When ZrTa2NbN4 [Cmmm] is calculated with SevenNet-l3i5 (machine-learned potential) (remark: without LO-TO splitting), the highest phonon wavenumber at q = 0 (without LO–TO splitting) is 521 cm^-1.
When ordered Ta0.25Nb0.75Bi [Pmm2] (at 1.5 GPa) is calculated with PET-MAD-S 1.6+D3(BJ) (machine-learned potential), the cell volume per atom is 22.3 Å3/atom.
We ran PBE+U on YAgMn3O8 [P3m1] and found that its net spin moment is 0.69 Bohr magnetons per atom.
We ran DFT (PBE) on GaAlAsSb [R3m] (-2% biaxial strain in the (0001) plane) and found that its calculated band gap is 0.31 eV.
When Mg2ZnSe2Te [Immm] is calculated with DFT-LDA, the cell volume per atom is 21.1 Å3/atom.
When ordered Sn0.25Ge0.5Si0.25 [Cm] is calculated with HSE06 hybrid DFT, the calculated smallest direct gap is 0.448 eV.
We ran DFT (PBEsol) on a 2D form of molybdenum ditelluride (MoTe2) (-0.8% uniaxial strain in its plane, at right angles to a shortest lattice vector) (remark: without LO-TO splitting) and found that its highest phonon wavenumber at q = 0 (without LO–TO splitting) is 296 cm^-1.
When Sr3HfZr2O9 [P4/mmm] (+1% uniaxial strain along [001]) is calculated with DFT (PBEsol), the electron band mass is 0.49 m0.
When MgZnSn2O6 [Pm] (+0.5% uniaxial strain along [010]) is calculated with DFT (PBEsol), the longest O–X distance (X = first-shell neighbor) is 2.274 Å and the mean transverse normal strain is -0.215 %.
We ran PBE+D3(BJ) on ScTaS2Te2 [P3m1] and found that its density of states N(E) averaged over approximately EF ± 0.2 eV is 0.666 states/eV per atom.
We ran DFT (PBE) on NaFeO2 [C2/m] (-1.5% biaxial strain in the (001) plane) and found that its calculated band gap is 0.00 eV.
In the lab, unstrained SiC (3C, F-43m) shows an electron mass of 0.32 m_e (conductivity). When β-silicon carbide (-1.5% biaxial strain in the (111) plane) is calculated with GFN1-xTB (tight binding), the electron band mass is 0.42 m0.
We ran RPBE on LaAl4 [I4/mmm] and found that its density of states N(E) averaged over approximately EF ± 0.2 eV is 0.503 states/eV per atom.
When HgSnNP [P-6m2] is calculated with DFT-LDA (remark: doubtful: it includes the strain energy of another functional's geometry), the enthalpy of formation is 1.06 eV atom⁻¹.
As measured, MoP (P-6m2) has a = 3.223, c = 3.191 Å (WC type) and a density of 7.34 g/cm³. When hexagonal molybdenum phosphide is calculated with DFT (PBEsol), the lattice parameter a is 3.206 Å, the c-axis lattice parameter is 3.170 Å, the density is 7.470 g/cm³ and the ⟨dNN⟩ is 2.437 Å.
We ran r2SCAN meta-GGA on TiTa2Nb2Ru5 [P4/mmm] (at 5 GPa) and found that its lattice parameter a is 3.045 Å, its c-axis lattice parameter is 16.46 Å, its density is 11.98 g/cm³, its ⟨dNN⟩ is 2.675 Å, its minimum first-shell distance around Ta is 2.655 Å and its longest Ta–X distance (X = first-shell neighbor) is 3.360 Å.
When AlBP2 [P-4m2] is calculated with r2SCAN meta-GGA, the enthalpy of formation is -0.34 eV atom⁻¹.
When ordered Si0.5Sn0.5 [Fm-3m] is calculated with optB88-vdW, the longitudinal sound speed in the polycrystalline material is 4.091 km/s, the vt (polycrystal) is 2.132 km/s and the ΘD (elastic) is 247.0 K.
We ran r2SCAN+rVV10 on fcc gold and found that its density of states N(E) averaged over approximately EF ± 0.4 eV is 0.254 states/eV per atom.
When WPtSi [Amm2] is calculated with DFT (PBE), the density of states N(E) averaged over approximately EF ± 0.4 eV is 0.563 states/eV per atom.
As measured, unstrained BaTiO3 (Pm-3m) has a volume of 12.87 Å³/atom (diffraction). When cubic perovskite BTO (+1.5% biaxial strain in the (001) plane) is calculated with PET-MAD-S 1.6 (machine-learned potential), the cell volume per atom is 13.0 Å3/atom.
When GeZnO2 [P3m1] is calculated with SevenNet-0 (machine-learned potential), the lowest zone-center optical phonon frequency (negative if imaginary) is 44.16 cm^-1.
When SmCrGe3 [P6_3/mmc] is calculated with PET-OMat-S (machine-learned potential), the enthalpy of formation is -0.38 eV atom⁻¹.
We ran DFT (PBEsol) on Au2ZnGeS4 [I-42m] (at 6 GPa) (remark: doubtful) and found that its c-axis lattice parameter is 11.54 Å.